Computed values

Q: What does r²SCAN give for Re3B (space group Cmcm) (at 20 GPa)?
A: The lattice parameter a is 2.855 Å, the b lattice parameter is 9.217 Å, the c is 7.172 Å, the density is 20.04 g/cc, the average nearest-neighbor distance ⟨d_NN⟩ is 2.199 Å and the shortest Re nearest-neighbour distance is 2.186 Å.
When Re3B (Cmcm) is measured, a = 2.89, b = 9.313, c = 7.258 Å (diffraction, on the paper's own axes). When Re3B (orthorhombic, Cmcm) at ambient pressure is measured, the density is 19.36 g/cm³ (theoretical density from lattice).

Task: estimate the GGA-PBEsol result for intermetallic Zr3Tl (space group Pm-3n).
Answer: Voigt-Reuss-Hill Poisson ratio ν_VRH 0.278, v_L (polycrystal) 4.494 km/s, transverse wave speed c_T in a polycrystalline solid 2.491 km/s and Debye temperature (elastic) 295.9 K

Q: What does GGA-PBEsol give for hafnium zirconium nitride (Hf3Zr2N5) (space group R-3m) (+2% uniaxial deformation along [1-100])?
A: The calculated energy gap is 0.00 eV.

Q: What does LDA+SOC give for LiIrIn2 (space group Fm-3m)?
A: The DOS near E_F (about ±0.2 eV) is 0.366 states/eV per atom and the mean carrier speed at the Fermi energy is 8.419 10⁵ m/s.

Q: What does GGA-PBEsol give for GeSi6C7 (space group R3m)?
A: The density is 3.651 g/cc, the average nearest-neighbor distance ⟨d_NN⟩ is 1.892 Å, the lattice parameter a is 3.102 Å, the c is 53.27 Å and the avg. NN distance at the Ge site (4 neighbors) is 1.939 Å.

Q: What does GGA-PBE give for Cu3Au-type MnPt3 (pressure: 1.5 GPa)?
A: The atomic volume is 15.0 Å³/atom.
Measurements on MnPt3 (Pm-3m) at ambient pressure find a volume of 14.83 Å³/atom (diffraction).

Task: estimate the EAM (force field) result for intermetallic MoAl5 (space group P6322).
Answer: atomic volume 17.0 Å³/atom
When it is measured, the volume is 15.43 Å³/atom (diffraction).

Q: What does GGA-PBEsol give for silica (space group I-4m2) (+0.75% isotropic strain within the (100) plane)?
A: The strain energy per atom is 0.707 meV/atom and the mean in-plane stress σ_∥ (positive = tensile) is 0.881 GPa.